Calculated properties

[TM] CaAg₂Ga₃ (space group P6/mmm), in the CaPd₂Ga₃ lattice: computed band gap = 0.0 eV
[HSE06] AgCd₂AlSe₄ (space group I4̄2m): computed band gap = 1.8 eV
[HSE12s+SOC] hcp In: computed band gap = 0.0 eV; vs observed: In (I4/mmm): band gap 0 eV (a metal, no gap)
[HSE06] In2Ga3BP6 (space group Pmm2): computed band gap = 1.1 eV
[LAK] infinite-layer SrCuO₂ (space group P4/mmm), -0.8% biaxial strain parallel to (001): computed band gap = 0.0 eV; vs observed: unstrained SrCuO2 (phase not stated): optical gap 1.8 eV (charge-transfer gap)
[HSE06] La₃BiO₆ (space group R3̄): computed band gap = 3.9 eV
[r2SCAN] Rb₅AuI₄ (space group I4/mmm): computed band gap = 3.4 eV
[optB86b-vdW+U] chalcopyrite CuAlTe₂: computed band gap = 1.4 eV; vs observed: band gap 2.06 eV (chalcopyrite, 300 K)
[HSE06] ordered MgTe₀.₇₅Se₀.₂₅ (space group Amm2): computed band gap = 2.8 eV
[HSE06] Ba₂HfZrO₆ (space group P4/mmm), -1.6% biaxial strain parallel to (001): computed band gap = 4.9 eV
[PBEsol] Hg₅S₂Se₂Te (space group Imm2): computed band gap = 0.0 eV
[r2SCAN] In4Al2NSbAs4 (space group Pm): computed band gap = 0.0 eV
[PBEsol] Ba₃MoO₆ (space group R3̄): computed band gap = 2.5 eV
[HSE06+D3(BJ)] AlTe (space group R3̄m), +1.5% (0001) biaxial strain, out-of-plane dimension fixed: computed band gap = 1.6 eV
[HSE06] V₄Au (space group I4/m): computed band gap = 0.0 eV
[HSE06] Mo₄RuAlN₂ (space group P6̄m2): computed band gap = 0.0 eV
[PBEsol] ScGaAlN3 (space group P3m1), +0.75% biaxial strain in the (0001) plane: computed band gap = 1.3 eV
[HISS] SiO2 (space group C2): computed band gap = 8.4 eV; vs observed: SiO2 (phase not stated): band gap 9.0 eV (indirect)
[Hartree-Fock] ZnSnO₃ (space group C2/m): computed band gap = 11.6 eV; vs observed: ZnSnO3 (R-3): band gap 3.7 eV (powder, optical absorption)
[HSE06+D3] PtS₂O₈ (space group C2/m): computed band gap = 3.6 eV
[HISS] Cd3HgZn2Te6 (space group Cm), +3% biaxial strain in the (100) plane: computed band gap = 1.5 eV
[HSE06] SbAsBi6 (space group R3m): computed band gap = 0.0 eV
[HSE06] Cr₂Ir (space group Fd3̄m): computed band gap = 0.0 eV
[PBEsol] AlB2-type YSi₂, -0.8% uniaxial strain parallel to [0001]: computed band gap = 0.0 eV; vs observed: unstrained YSi2 (phase not stated): band gap 0 eV (metallic, no gap)